Calculated properties

ZnCdMg2Se4 [P-42m] (on the lattice of Mg2CdZnS4) was studied in HSE06 hybrid DFT, where its theoretical min. direct gap equals 3.232 eV.
Within r2SCAN meta-GGA, TeO2 [Fdd2] is found to have a theoretical min. direct gap of 4.403 eV. Experimentally, TeO2 (alpha-TeO2 (paratellurite), P41212) has a smallest direct gap of 3.79 eV (powder, diffuse reflectance spectroscopy).
Within HISS+SOC, barium metaniobate (BaNb2O6) [C2/m] (-2.4% uniaxial strain along [001]) is found to have a theoretical min. direct gap of 5.958 eV, a strain-induced change in total energy of 4.022 meV atom⁻¹ and a uniaxial stress (tension positive) of -3.579 GPa. Experimentally, unstrained BaNb2O6 (C2221) has a band gap of 3.84 eV (powder, diffuse reflectance).
Within vdW-DF, Cs2RbAlF6 [Fm-3m] is found to have a theoretical min. direct gap of 6.635 eV.
Within LC-ωPBE, AlGaBAs3 [P3m1] (+3% biaxial strain in the (0001) plane, other dimensions held) is found to have a theoretical min. direct gap of 5.405 eV.
Within GW (G0W0@r2SCAN), InCdPTe [R3m] is found to have a theoretical min. direct gap of 0.527 eV.
GaAlIn2Se6 [P1] (at 8 GPa) was studied in r2SCANh, where its theoretical min. direct gap equals 2.117 eV.
Within HSE06 hybrid DFT, SbGaPAs [R3m] (remark: doubtful) is found to have a theoretical min. direct gap of 0.500 eV.
Pb5SSe4 [I4/mmm] was studied in HSE06 hybrid DFT, where its theoretical min. direct gap equals 0.751 eV.
Within DD-RSH-CAM, c-Zr3N4 [I-43d] (-0.5% biaxial strain in the (110) plane) is found to have a theoretical min. direct gap of 1.511 eV. In experiments on unstrained Zr3N4 (cubic Th3P4 type, I-43d), the band gap is 1.6 eV (direct; spectroscopy combined with theory, soft X-ray spectroscopy).
In6AlAs6Sb [R3m] was studied in HISS, where its theoretical min. direct gap equals 0.163 eV.
Within r2SCAN+rVV10, kesterite CZTSe [I-4] (+1% biaxial strain in the (100) plane) (remark: doubtful: the gap is so narrow that the bands may be crossed or inverted) is found to have a theoretical min. direct gap of 0.062 eV. In experiments on unstrained Cu2ZnSnSe4 (I-4), the band gap is 1.04 eV.
AlKTe2 [C2] was studied in DSH, where its theoretical min. direct gap equals 3.929 eV.
Within GGA-PBEsol, SrMg2O3 [Immm] is found to have a theoretical min. direct gap of 3.283 eV.
AlGa2Sb3 [P3m1] was studied in DSH, where its theoretical min. direct gap equals 0.913 eV.
GaSe [R-3m] (on the lattice of GaS) was studied in HSE06+D3(BJ), where its theoretical min. direct gap equals 2.609 eV. When unstrained GaSe (ε, P-6m2) is measured, the smallest direct gap is 2.03 eV (single crystal, 300 K, from excitonic lineshape fit to absorption edge, E perpendicular to c, optical absorption).
Within PBE0-1/3, Cs5H3F2 [C2/m] (+2.4% biaxial strain in the (001) plane, other dimensions held) is found to have a theoretical min. direct gap of 5.173 eV.
Within rVV10, BiAsSe3 [R3m] is found to have a theoretical min. direct gap of 0.260 eV.
Within DFT-LDA, MgCu2Cl4 [P-42m] is found to have a theoretical min. direct gap of 1.714 eV.
Within DD-r2SCANH, Ga2MgSiP4 [I-42m] (on the lattice of MgGa2SiAs4) is found to have a theoretical min. direct gap of 1.973 eV.
Within r2SCANh, Cu2LuLaO2Se2 [P4mm] is found to have a theoretical min. direct gap of 2.163 eV.
NbScSr2O6 [C2/m] was studied in SCAN0, where its theoretical min. direct gap equals 5.708 eV.
AlGa2Y2N5 [R-3m] (on the lattice of Y2Sc2AlN5) was studied in HSE06 hybrid DFT, where its theoretical min. direct gap equals 2.559 eV.
Within TM, Rb4SeS5 [Cm] is found to have a theoretical min. direct gap of 1.430 eV.
Ca2CN2O [R-3m] was studied in HSE06 hybrid DFT, where its theoretical min. direct gap equals 5.410 eV.
Within PBE0, Hg4Be2TeSe5 [Cm] is found to have a theoretical min. direct gap of 1.710 eV.
Ga3AlPAs3 [Pmm2] was studied in HSE06 hybrid DFT, where its theoretical min. direct gap equals 1.897 eV.
Within HSE06 hybrid DFT, PdV2O6 [P-1] (on the lattice of CuV2O6) is found to have a theoretical min. direct gap of 2.266 eV.
Pb3Zn3Se5Te [P3m1] (on the lattice of Zn3Hg3Se5Te) was studied in GW (G0W0@r2SCAN), where its theoretical min. direct gap equals 1.358 eV.
Within GGA-PBEsol, Ag2HgGeS2Te2 [C2] (-4.5% uniaxial strain along [010]) (remark: doubtful: the gap is so narrow that the bands may be crossed or inverted) is found to have a theoretical min. direct gap of 0.143 eV.
Within DD-r2SCANH, ZrGeO4 [Cmmm] is found to have a theoretical min. direct gap of 3.846 eV.
AlInN2 [P3m1] (at 5 GPa) was studied in GGA-PBEsol, where its theoretical min. direct gap equals 1.003 eV. Measurements on Al0.5In0.5N (alloy, wurtzite, P63mc) find an optical gap of 2.56 eV (film, sputtered on sapphire, degenerate n-type 10^20-10^21 cm-3, Burstein-Moss shifted).